DFT results

Formula  Space group  System  Method  Remark  Result  experiment
Al2Ag2SSe3  C2  -  r2SCAN meta-GGA  -  calculated smallest direct gap 1.967 eV  -
Sn3TeS2Se3  P3m1  -  rVV10  -  density of states N(E) averaged over approximately E_F ± 0.2 eV 0.225 states/eV per atom; polycrystalline shear modulus in the Voigt-Reuss-Hill approximation 14.46 GPa; Hill-averaged Young's modulus 37.85 GPa; stiffness matrix element C11 80.32 GPa; stiffness matrix element C12 30.60 GPa; stiffness matrix element C13 19.66 GPa  -
HgAs4Sb4S  R3m  -  DFT (PBEsol)  -  cell volume per atom 30.5 Å³/atom  -
MoBa3O6  C2/m  +2% biaxial strain parallel to (010)  SCAN+rVV10  -  calculated smallest direct gap 2.668 eV  -
TeO3 (tellurium trioxide)  P6322  -  DFT (PBEsol)  -  cell volume per atom 11.1 Å³/atom  TeO3 (R-3c): volume = 11.27 Å³/atom (diffraction)
GaPt2Ti  P63/mmc  -  HSE06 hybrid DFT  -  density of states N(E) averaged over approximately E_F ± 0.2 eV 0.333 states/eV per atom  -
AlGa4N5  I4/m  -  DFT (PBEsol)  -  θ_D from the mean sound velocity 772.7 K  -
LaTiPt2Al  I-4m2  -  HSE06 hybrid DFT  doubtful: it includes the strain energy of another functional's geometry  formation enthalpy -1.12 eV per atom  -